{"formula": "Sc3Ir3B", "sg": "P2/c", "case": "spin polarization neglected", "xc": "DFT-r2SCAN", "formation enthalpy [eV per atom]": -0.91}
{"formula": "CuFeSc2O5", "sg": "P63/mmc", "xc": "r2SCAN+U", "stabilisation energy of spiral magnetic order with respect to the lowest-energy collinear order [meV per magnetic atom]": 15.9, "pitch length of the magnetic spiral [Å]": 5, "canting angle from collinear alignment of the spin spiral's closest spins that rotate relative to each other [degrees]": 60, "spin-spiral twist rate q [° per nm]": 733}
{"formula": "quaternary Heusler FeCoRuSi", "expt.": "saturation moment per atom 1.2 μB (5 K, isothermal magnetisation)", "xc": "r2SCAN+rVV10", "net magnetic moment μ [Bohr magnetons per atom]": 1.25}
{"formula": "Co2TaAl", "sg": "Fm-3m", "expt.": "ordered moment 0.75 μB (for Co), saturation moment per atom 0.375 μB", "xc": "r2SCAN+rVV10", "largest atom-resolved magnetic moment [μB]": 1.17, "saturation magnetisation μ_0M_s [T]": 0.45, "magnitude of the spin polarization at the Fermi level [%]": 100, "E(lowest non-FM order) − E(FM) [meV per magnetic atom]": 133}
{"formula": "CaZn3S4", "sg": "P3m1", "xc": "DFT-r2SCAN", "formation enthalpy [eV per atom]": -1.25}
{"formula": "CoF2", "sg": "P-31m", "expt.": "CoF2 (rutile, P42/mnm): shear modulus 37.71 GPa (298 K, Hill average from single-crystal elastic constants, ultrasonic pulse)", "xc": "r2SCAN+U", "elastic shear modulus [GPa]": 40, "Young's modulus E [GPa]": 106}
{"formula": "Cs35Au36", "sg": "Pmm2", "xc": "DFT-r2SCAN", "atomic volume [A^3/atom]": 40.5}
{"formula": "Zn2HfGeO6", "sg": "C2/m", "xc": "DFT-HSE06", "calculated smallest valence-to-conduction band separation at the same k-point [eV]": 4.22, "ρ_calc [g cm⁻³]": 6.39}
{"formula": "AgF2", "sg": "P41212", "expt.": "AgF2 (Pbca): ordered moment 0.7 μB (for Ag)", "xc": "PBE0", "largest atom-resolved magnetic moment [μB]": 0.61, "saturation magnetisation μ_0M_s [T]": 0.00, "E(lowest non-FM order) − E(FM) [meV per magnetic atom]": -19}
{"formula": "NiIn2GeO6", "sg": "Pc", "xc": "r2SCAN+U", "atomic volume [A^3/atom]": 10.7}
{"formula": "ScRh3O6", "sg": "P-3m1", "xc": "DFT-r2SCAN", "ρ_calc [g cm⁻³]": 5.79, "signed distance to the hull of all other phases (positive above) [meV per atom]": 232, "energy of cohesion [eV per atom]": 5.14, "DOS at the Fermi level [per eV per atom]": 0.48}
{"formula": "Ti3C", "sg": "P-3m1", "xc": "DFT-r2SCAN", "calculated E_gap [eV]": 0.00}